DFT results

NiSi₂ (space group #225), As(Si) center, 1 out of 16 by PBEsol -> density of states within about 0.4 eV of the Fermi energy 0.293 states/eV per atom
SnSiO4 (space group Cmmm) by HSE06@PBE -> calculated direct band gap 3.696 eV
In₂AlGaP₃As (space group #38) by r²SCAN -> atomic volume 23.5 Å^3/atom
Sn₃N₄ (space group #141), Sb(Sn) center (4-fold site), 1 out of 12 by PBEsol+D3(BJ) (remark: doubtful: it includes the strain energy of another functional's geometry) -> ΔE_sub 1.58 eV
HfN (space group P63/mmc), (11-20) surface, 9.4 Å film by LDA -> WF 4.20 eV; vs experimental value: HfN (Fm-3m): work function 3.7 eV
In₃Al₂As₂Sb₃ (space group #44) by PBE (remark: doubtful) -> Θ_D (elastic) 237.7 K
rhombohedral graphite (C), ultrathin sheet, thickness of 4 layers by rVV10 -> WF 4.33 eV; vs experimental value: C (epitaxial graphene on buffer layer, P63/mmc): work function 4.28 eV (monolayer, XPEEM photoemission threshold)
RuCoSi₂ (space group #4) by PBE (remark: doubtful: it includes the strain energy of another functional's geometry) -> enthalpy of formation -0.54 eV per atom
ordered Mg₀.₂₅Zn₀.₇₅O (space group #221) by rigid-ion Morse (force field) -> alloy formation enthalpy from the Fm3̄m parent compounds MgO and ZnO 2.578 meV per atom
orthorhombic PdGe by LAK -> density of states within about 0.4 eV of the Fermi energy 0.247 states/eV per atom
AlInGa2Zn2O8 (space group C2/m) by r²SCAN+D4 -> aggregate shear-wave velocity V_S 3.770 km/s, Θ_D (elastic) 571.1 K
goethite (HFeO₂) (space group #62), Hᵢ[0] center, 32-atom simulation cell by PBEsol (remark: doubtful: the moment doesn't fit the electron count, so bands are partly filled on this k-mesh) -> total spin magnetic moment of the cell 0.617 Bohr magnetons, largest local spin magnetic moment μ_spin 3.666 Bohr magnetons
ZrTiSi4 (space group F222), neutral Ti-on-Zr antisite, 36-atom cell, from the pure elements by PBEsol -> energy of formation -0.08 eV
ordered W₀.₅Mo₀.₅Si₂ (space group #3), Ta(W) center (site 2 of 2), 1 out of 6 by MACE-MPA-0 (machine-learned potential) -> ΔE_sub -0.55 eV
WSeS (space group #187), V(W)[0] center (next to 6 S), 24-atom simulation cell by PBE (remark: doubtful) -> total spin magnetic moment of the cell 0.000 Bohr magnetons, largest local spin magnetic moment μ_spin 0.000 Bohr magnetons
ordered Hf₀.₅Zr₀.₅(112̄0) (space group #187), d_slab = 7.9 Å by PBEsol (remark: doubtful) -> density of states within about 0.2 eV of the Fermi energy 0.922 states/eV per atom
YSc₂InN₄ (space group #119) by PET-MAD-S 1.6 (machine-learned potential) -> atomic volume 12.6 Å^3/atom
CuCrBr4 (space group P2/m), S substituting for Br (next to 1 Cr and 2 Cu), 1 in 16 by MACE-MPA-0 (machine-learned potential) (remark: doubtful: it includes the strain energy of another functional's geometry) -> ΔE_sub 0.63 eV
Hf₂TiN₃ (space group #71) by PBEsol -> atomic volume 10.8 Å^3/atom
Be₂Ir₄GaAl (space group #166), Ge(Al) center, 1 out of 4 by TPSS (remark: doubtful: it includes the strain energy of another functional's geometry) -> ΔE_sub 0.97 eV
Cs₂PtC₂(112̄0) (space group #164), d_slab = 11.5 Å by PBEsol -> valence band maximum below the vacuum level 1.82 eV
ordered GaAs₀.₈Sb₀.₂ (space group #160) by PET-MAD-S 1.6+D3(BJ) (machine-learned potential) -> G_H 38.56 GPa, VRH Young's modulus 95.83 GPa, single-crystal elastic constant C11 118.8 GPa, single-crystal elastic constant C12 36.01 GPa, single-crystal elastic constant C13 29.47 GPa, single-crystal elastic constant C33 131.4 GPa
rutile VO₂(100) (space group #136), d_slab = 9.2 Å by PBE -> γ_surf 0.44 J/m^2
Mg₃Zn₃Al₄N₈ (space group #5) by r²SCAN (remark: doubtful: the cell and its end members may not have kept one structure) -> alloy formation enthalpy from the C2/c parent compounds Mg₃Al₂N₄ and Zn₃Al₂N₄ 25.95 meV per atom
CdO (space group Fm-3m), N substituting for O, 1 in 16 by PBE (remark: doubtful) -> ΔE_sub 4.53 eV
calcite-type AlBO₃ (space group #167) by LDA -> calculated largest eigenvalue gap in the neighborhood of the Fermi level 5.770 eV, calculated occupied-unoccupied gap 5.770 eV
ordered HgS₀.₅Se₀.₅ (space group #156) by PBEsol+D3 -> atomic volume 26.9 Å^3/atom
W₂MoSi₆(001) (space group #69), d_slab = 20.4 Å by PBE -> WF 4.27 eV
TiSnTe₄(110) (space group #74), d_slab = 8.5 Å by PBE -> mean nearest-neighbor separation 2.751 Å, film thickness t from the outermost nuclear positions 6.912 Å, smallest interatomic separation 2.662 Å
LiCuO(110) (space group #139), d_slab = 18.1 Å by PBEsol -> valence band maximum below the vacuum level 3.95 eV
ordered Sc₀.₈In₀.₂N (space group #87), V(N)[0] center (next to 1 In and 5 Sc), 30-atom simulation cell by PBEsol -> average outward breathing displacement of the defect's nearest neighbours 0.057 Å, maximum atomic displacement in the host lattice 0.264 Å
VWSi4 (space group Cmmm), (010) surface, 11.7 Å film by r²SCAN+rVV10 -> WF 4.49 eV